Compound	Space group	Case	measured	Functional	Remark	Result
CF3I	Cmce	at 1 GPa	-	HISS	-	calculated band-gap energy 4.97 eV
K2UF6	P-62m	-	-	hybrid DFT (HSE06)	-	heat of formation -3.65 eV/atom
Ti2Ag5	I4/mmm	-	-	DFT-PBEsol	-	heat of formation -0.04 eV/atom
monoclinic Cd6S2Se3Te	Pm	+0.8% uniaxial strain along [001]	-	DFT (r2SCAN)	-	unit cell dimension a 7.470 Å; b-axis lattice constant 4.325 Å; c-axis length 10.68 Å; calculated density 5.308 g/cm³; average nearest-neighbour interatomic distance 2.614 Å; minimum first-shell coordination distance d_min of Te 2.784 Å
orthorhombic Ni4Ru5Nb3	Pmmm	-2% biaxial strain in the (100) plane	-	PET-MAD-S 1.6 (machine-learned potential)	-	strain energy 11.71 meV atom⁻¹; mean in-plane stress σ∥ (positive = tensile) -7.170 GPa
tetragonal RhCs2I5	P4/mmm	-	-	AM05	doubtful	DOS within ~0.2 eV of EF 1.329 states/eV per atom
LiCdI3	C2/m	-1.6% uniaxial strain along [100]	-	rev-vdW-DF2	-	strain energy 0.557 meV atom⁻¹; uniaxial stress (+ tensile, − compressive) -0.304 GPa
CoCuAl12	R-3	-	-	MACE-MPA-0 (machine-learned potential)	-	V/N 15.2 Å³ per atom
HfTi3CN2	P1	-0.8% uniaxial strain along [100]	-	hybrid DFT (HSE06)	-	DOS within ~0.4 eV of EF 0.250 states/eV per atom; strain energy 0.793 meV atom⁻¹; uniaxial stress (+ tensile, − compressive) -2.754 GPa
monoclinic Al3MgSr2	Cm	-	Al3MgSr2 (P63/mmc): volume = 29.69 Å³/atom (293 K, diffraction)	r2SCAN+SOC	-	V/N 26.9 Å³ per atom
orthorhombic AlZnNO	Pmc21	-	-	DFT (LDA)	doubtful: it includes the strain energy of another functional's geometry	heat of formation -1.90 eV/atom
tetragonal ScLaCd6	P4/mmm	+0.8% biaxial strain in the (001) plane	-	DFT (r2SCAN)	-	V/N 23.1 Å³ per atom
rhombohedral Pb4GeS2Se3	R-3m	-0.5% biaxial strain in the (11-20) plane	-	DFT-PBEsol	-	strain energy 0.457 meV atom⁻¹; mean in-plane stress σ∥ (positive = tensile) -0.570 GPa
monoclinic InBi2S4I	C2/m	-1.5% biaxial strain in the (001) plane	-	DFT-PBEsol	-	mh* (harmonic average over directions) 0.637 m_e; strain energy 3.174 meV atom⁻¹; mean in-plane stress σ∥ (positive = tensile) -1.254 GPa
monoclinic Ga2AgCuTa4	Pm	-	-	DFT-PBEsol	-	DOS within ~0.2 eV of EF 0.491 states/eV per atom
lakargiite (ZrCaO3)	-	+1.6% biaxial strain in the (010) plane	-	SevenNet-l3i5+D3(BJ) (machine-learned potential)	-	strain energy 6.835 meV atom⁻¹; mean in-plane stress σ∥ (positive = tensile) 5.164 GPa
cubic TiMnF6	Fm-3m	-1.5% biaxial strain in the (111) plane	-	DD-r2SCANH	-	net spin moment 0.62 μ_B/atom
monoclinic CuAsSe4	C2/m	+5.4% shear strain between [100] and [010]	-	hybrid DFT (HSE06)	-	DOS within ~0.2 eV of EF 0.425 states/eV per atom
orthorhombic SnSc2MgN4	Pmm2	-	-	r2SCAN+SOC	-	me* 0.21 m_e
YbMn2Ga2	I4/mmm	-	-	MACE-MPA-0 (machine-learned potential)	not the ground state	V/N 18.2 Å³ per atom
tetragonal WLiKO4	I-4	-	-	HSE03	-	calculated band-gap energy 6.16 eV
NbFe2Ni5	I4/mmm	-	-	DFT (r2SCAN)	without LO-TO splitting	highest phonon wavenumber at q = 0 (without LO–TO splitting) 289 cm^-1
rhombohedral Fe3TiHfP2	R3m	-	-	LDA (VWN)	doubtful	me* 2.19 m_e
VRuNiSi3	Pmm2	-	-	OFR2	-	DOS within ~0.2 eV of EF 0.449 states/eV per atom